BaZn2As2 (No. 164) by BEEF-vdW => arithmetic mean of the Voigt and Reuss shear moduli 26.50 GPa, Hill Young's modulus EH 66.88 GPa, C11 88.85 GPa, C12 19.95 GPa, C13 26.92 GPa, C33 96.82 GPa
Ti4GaC2S (No. 187) by PBEsol => lowest Γ-point phonon frequency excluding acoustic modes (imaginary reported as negative) 106.6 cm-1
Ag2TeI6 (R-3) by optB88-vdW (remark: doubtful) => electron band mass 0.99 m₀
Be4CdSe5 (P3m1) by GFN1-xTB (tight binding) => mean atomic volume 19.1 Å^3/atom
PdAuSb2 (No. 164), at 2 GPa by r2SCAN => Debye characteristic temperature from elastic data 167.8 K
CdZn4S2Se3 (R3m), -2.4% biaxial strain in the (0001) plane by PBEsol => mean atomic volume 21.5 Å^3/atom
ZrHf2GeO8 (No. 8), on the lattice of ZrTi2GeO8 by HSE06 => calculated band-gap energy 5.99 eV
CaMg2Co (No. 63) by vdW-DF2 => mean atomic volume 22.1 Å^3/atom
BaRh3Ge2 (P6/mmm) by AM05 => mean atomic volume 17.8 Å^3/atom
AgSc2AsSe2 (No. 119) by MS0 => E_f -1.02 eV per atom
Ga3AlP2As2 (No. 42) by PBEsol+D3 => mean atomic volume 21.4 Å^3/atom
Mg2Sc2Pd3Pt9 (No. 8), Cm order with 42% unlike pairs by r²SCAN+SOC (remark: doubtful: it includes the strain energy of another functional's geometry) => E_f -0.80 eV per atom
ScHfN (No. 187), at 10 GPa by r2SCAN => mean atomic volume 14.5 Å^3/atom
BaMgZnGa2 (No. 22) by r2SCAN => cell length a 6.502 Å, b-axis length 11.17 Å, cell length c 19.54 Å, ρ_calc 5.145 g/cm³, mean NN distance 2.824 Å
ScMnAsO (No. 129), spins up-up-down-down by HSE03 => calculated band-gap energy 0.00 eV
TiVCrN3 (P3m1) by MACE-MPA-0 (machine-learned potential) (remark: without LO-TO splitting) => highest Γ-point phonon frequency 508 cm-1
bcc W by LDA => electronic density of states near the Fermi level (within about 0.2 eV) 0.476 states/eV per atom, mean Fermi velocity ⟨vF⟩ 8.379 10⁵ m/s, energy relative to the Pm-3n phase -102.5 meV atom⁻¹
CsInMo2O8 (No. 164), +2.4% uniaxial strain along [11-20] by HSE06+BSE => binding energy Eb of the lowest-energy direct exciton 2.435 eV, lowest optically allowed excitonic transition energy 3.947 eV, RI at 589 nm (incl. excitons) 1.788
FeNi9Pd2 (No. 123) by PBEsol => net magnetization 0.76 μB per atom
alpha-B (R-3m), +1.6% uniaxial strain along [11-20] by r2SCAN => electron band mass 0.63 m₀ [experiment: unstrained B (β-rhombohedral, R-3m): electron mass = 4.5 m_e]
Rb4AgI5 (Immm) by PBEsol (remark: doubtful) => hole eff. mass (directional harmonic avg.) 1.289 m₀
Lu3CuSnSe7 (No. 173) by HSE06 => calculated minimum vertical band gap 1.887 eV
SrHfO3 (No. 140), on the lattice of SrTiO3 by PBEsol (remark: without LO-TO splitting) => highest Γ-point phonon frequency 1002 cm-1
YbCl2 (Pnnm) by PBEsol => mean atomic volume 26.0 Å^3/atom [experiment: YbCl2 (Pbca): volume = 25.61 Å³/atom (diffraction)]
MnCo4In3 (R-3m), +1% biaxial strain in the (0001) plane by HSE06 => calculated band-gap energy 0.00 eV
Cu4Zn3 (No. 71) by PBEsol => Debye characteristic temperature from elastic data 324.7 K
Ti2Ta5 (No. 139), -1.2% biaxial strain in the (100) plane by r2SCAN => electronic density of states near the Fermi level (within about 0.2 eV) 1.587 states/eV per atom, ΔE vs. the undeformed cell 2.981 meV atom⁻¹, average in-plane stress (σxx + σyy)/2 (tensile > 0) -2.301 GPa
NaInHfF6 (P312), +2% biaxial strain in the (10-10) plane by r2SCAN => electron band mass 0.74 m₀
CdSc2HfO6 (No. 187) by r²SCAN+rVV10 (remark: doubtful: it includes the strain energy of another functional's geometry) => E_f -3.05 eV per atom
SrLiAs (No. 194) by vdW-DF-C09 => mean atomic volume 23.2 Å^3/atom [experiment: SrLiAs (Pnma): volume = 23.13 Å³/atom (295 K, diffraction)]
Tl3Ga5C6 (No. 6) by HSE06 => calculated band-gap energy 0.00 eV
Sn2Cd2SeTe3 (No. 166) by PET-OMAD-S (machine-learned potential) => arithmetic mean of the Voigt and Reuss shear moduli 18.98 GPa, Hill Young's modulus EH 50.61 GPa, C11 73.71 GPa, C12 33.94 GPa, C13 42.64 GPa, C33 68.52 GPa